{"formula": "(100) intermetallic Hf3ZnGa3 surface", "sg": "No. 12", "case": "9.5 Å film", "xc": "HSE", "D(E) averaged from about 0.2 eV below to about 0.2 eV above E_F [states/eV per atom]": 0.436}
{"formula": "CoFe", "sg": "Pm-3m", "case": "(110) surface, 5.9 Å film", "xc": "HSE", "net spin moment [μB per atom]": 2.47}
{"formula": "lanthanum iron aluminum oxide (La2FeAlO6)", "sg": "No. 87", "case": "Cd incorporated on the Fe sublattice, 1 in 4", "xc": "AM05", "remark": "not the ground state", "computed highest occupied to lowest unoccupied eigenvalue gap [eV]": 0.058}
{"formula": "intermetallic MgYCu4", "sg": "No. 216", "case": "Pt incorporated on the Cu sublattice, 1 in 16", "xc": "GGA-PBEsol", "substitution energy [eV]": -1.39}
{"formula": "gadolinium gallium oxide (GdGa3O6)", "sg": "No. 12", "xc": "GGA-PBEsol", "crystallographic density D_x [g/cm^3]": 6.143, "mean nearest-neighbor separation [Å]": 1.905, "a-axis length [Å]": 11.13, "lattice constant b [Å]": 3.366, "c [Å]": 6.997, "lattice parameter β (conventional cell) [degrees]": 107.6}
{"formula": "ordered Ba2.5Sr2.5Mg", "sg": "No. 12", "case": "neutral vacancy on the Sr sublattice (12-fold site), 36-atom cell", "xc": "mBEEF", "D(E) averaged from about 0.4 eV below to about 0.4 eV above E_F [states/eV per atom]": 1.315}
{"formula": "Ga2Al2P3As", "sg": "No. 35", "case": "neutral Al on the As site, 32-atom cell, from the pure elements", "xc": "HSE", "remark": "doubtful: it includes the strain energy of another functional's geometry", "defect formation enthalpy ΔH_f [eV]": 3.98}
{"formula": "Al2B4N5P", "sg": "No. 146", "case": "freestanding sheet, 2 layers", "xc": "GW (G₀W₀@r²SCAN)", "computed minimum direct energy gap [eV]": 2.836}
{"formula": "yttrium manganese palladium silicide (YMnPdSi2)", "case": "(100)-oriented slab, about 8 Å thick", "xc": "GGA-PBEsol", "D(E) averaged from about 0.2 eV below to about 0.2 eV above E_F [states/eV per atom]": 0.865, "spin polarization ratio near the Fermi energy [%]": -17.87, "largest single-site spin moment (m_max) [μB]": 3.070}
{"formula": "K3Sb2", "sg": "C2/c", "case": "(110) surface, 12.9 Å film", "xc": "vdW-DF3-opt2", "computed E_g [eV]": 0.00}
{"formula": "ordered AlP0.8As0.2", "sg": "No. 8", "xc": "MACE-MPA-0 (machine-learned potential)", "average volume per atom [Å³/atom]": 21.1}
{"formula": "(101) intermetallic Ta5Ga3 surface", "sg": "No. 140", "case": "11.3 Å film", "xc": "HSE", "computed E_g [eV]": 0.00}
{"formula": "Al7P4As3", "sg": "No. 8", "case": "neutral vacancy on the Al sublattice (site 4 of 7), 42-atom cell", "xc": "GGA-PBEsol", "remark": "doubtful: the moment doesn't fit the electron count, so bands are partly filled on this k-mesh", "total spin magnetic moment of the cell [μB]": 1.475, "largest single-site spin moment (m_max) [μB]": 0.241}
{"formula": "Al3AsP2", "sg": "Cc", "xc": "LDA", "remark": "doubtful", "electron effective mass m* [m₀]": 0.31}
{"formula": "K4Pd2Te3Se", "sg": "No. 8", "xc": "HSE", "shear modulus (VRH average) [GPa]": 7.77, "Hill-averaged Young's modulus [GPa]": 21.05, "mixing enthalpy with respect to Cmc21 K2PdSe2 and Cmc21 K2PdTe2 [meV/atom]": 9.655, "Hill-averaged Poisson ratio": 0.354, "v_L (polycrystal) [km s⁻¹]": 2.853, "shear sound speed (polycrystalline) [km s⁻¹]": 1.355}
{"formula": "intermetallic W2Ru4IrPt", "sg": "No. 38", "xc": "LDA", "ΔE_f [eV atom⁻¹]": -0.25}
{"formula": "D022 VAl3", "sg": "I4/mmm", "case": "Zr substituting for Al (site 2 of 2), 16.7% Zr", "xc": "HSE", "D(E) averaged from about 0.4 eV below to about 0.4 eV above E_F [states/eV per atom]": 0.324}
{"formula": "intermetallic TiCoNiAl5", "sg": "No. 107", "xc": "r²SCAN", "computed E_g [eV]": 0.00}
{"formula": "tantalum niobium tungsten selenide (TaNbW2Se8)", "sg": "No. 156", "case": "In incorporated on the W sublattice (site 2 of 2), 1 in 8", "xc": "LDA", "remark": "doubtful: the cells may differ in a second way, such as a distortion that only some of them made, so their differences needn't come from the stated change", "D(E) averaged from about 0.4 eV below to about 0.4 eV above E_F [states/eV per atom]": 0.517}
{"formula": "Au7Ag2", "sg": "P-31m", "case": "(10-10) surface, 8.6 Å film", "xc": "GGA-PBEsol", "remark": "doubtful", "D(E) averaged from about 0.2 eV below to about 0.2 eV above E_F [states/eV per atom]": 0.231}
{"formula": "ZnInGeN3", "sg": "No. 4", "case": "neutral vacancy on the Zn sublattice, 36-atom cell", "xc": "RS-DDH", "remark": "doubtful", "computed largest eigenvalue gap in the neighborhood of the Fermi level [eV]": 1.188}
{"formula": "wolframite InNbO4", "xc": "GGA-PBEsol", "bulk elastic modulus [GPa]": 174, "observed": "bulk modulus 179 GPa (powder, synchrotron X-ray diffraction under pressure)"}
{"formula": "ordered Sn0.1Si0.4Ge0.5", "sg": "No. 160", "case": "neutral Li interstitial, 30-atom cell, from the pure elements", "xc": "GGA-PBEsol", "remark": "doubtful: it relaxed to a cell whose proportions differ from the given one's by over 8%", "defect formation enthalpy ΔH_f [eV]": 0.01}
{"formula": "MnCoFe6Pt2Ni6", "sg": "No. 8", "xc": "SevenNet-0 (machine-learned potential)", "shear sound speed (polycrystalline) [km s⁻¹]": 2.124, "Θ_D (elastic) [K]": 311.5}
{"formula": "BaAs2Te2Se6", "sg": "P-1", "case": "(110) surface, 4.3 Å film", "xc": "r²SCAN", "ionization potential (IP) [eV]": 4.82}
{"formula": "indium gallium antimonide (In2GaSb3)", "sg": "No. 12", "xc": "v2-sregTM", "D(E) averaged from about 0.4 eV below to about 0.4 eV above E_F [states/eV per atom]": 0.358}
{"formula": "(110) intermetallic FePt2Zn surface", "sg": "No. 123", "case": "3.9 Å film", "xc": "r²SCAN", "work function Φ [eV]": 4.96}
{"formula": "La2CrO6", "sg": "C2/c", "case": "(001) surface, 4.0 Å film", "xc": "GGA-PBEsol", "conduction band minimum below the vacuum level [eV]": 2.90}
{"formula": "Hf3Cr3AsP2", "sg": "No. 189", "xc": "r²SCAN", "D(E) averaged from about 0.4 eV below to about 0.4 eV above E_F [states/eV per atom]": 0.689, "mixing enthalpy with respect to P-62m HfCrP and P-62m HfCrAs [meV/atom]": 31.52}
{"formula": "Y8PtGe3Te4", "sg": "No. 166", "case": "neutral vacancy on the Te sublattice (site 2 of 2), 32-atom cell", "xc": "r²SCAN", "average outward displacement of the defect's nearest neighbors [Å]": -0.007, "maximum displacement of a host atom from its unrelaxed position [Å]": 0.039}
{"formula": "Ga5PAs3Sb", "sg": "Imm2", "case": "(010) surface, 6.1 Å film", "xc": "HSE", "computed E_g [eV]": 0.49}
{"formula": "Ga2Se2Te", "sg": "No. 109", "xc": "DD-r²SCANH+SOC", "computed largest eigenvalue gap in the neighborhood of the Fermi level [eV]": 2.803, "computed highest occupied to lowest unoccupied eigenvalue gap [eV]": 2.803}